First-principles data

β-NaFeO2-type LiInS2, neutral indium vacancy, 32-atom simulation cell by r²SCAN -> computed widest gap in the density of states around E_F 1.096 eV, computed E_LUMO − E_HOMO 0.738 eV [experiment: undoped LiInS2 (Pna21): band gap 3.56 eV (295 K, optical transmittance)]
Ba2PdPtS12 (#2) by HSE06 -> volume per atom 30.1 Å^3/atom
Rb3AuSn4 (Pmmn) by SevenNet-0 (machine-learned potential) -> volume per atom 40.6 Å^3/atom
HfPdCu (#107) by PET-OMat-S (machine-learned potential) -> formation energy per atom -0.55 eV atom⁻¹
NiCu (#166), (10-11) surface plane, 6.4 Å thick layer by r²SCAN -> magnetic moment 0.36 μB/atom
EuFe2Si2 (#139), (101) surface plane, 3.6 Å thick layer by r²SCAN -> D(E) averaged from about 0.2 eV below to about 0.2 eV above E_F 0.794 states/eV per atom, spin polarization near the Fermi level 65.22 %, highest spin moment of any atom 6.361 Bohr magnetons
Mn3Sn2Se2 (#166), germanium atom occupying a tin lattice site (12-fold site), sublattice concentration 1/8 by r²SCAN (remark: doubtful: it includes the strain energy of another functional's geometry) -> substitution energy E_sub 0.44 eV
B4CO4, (110)-oriented film, ~12 Å thick, indexed on the ordered crystal's axes by PBEsol -> computed smallest direct gap 4.630 eV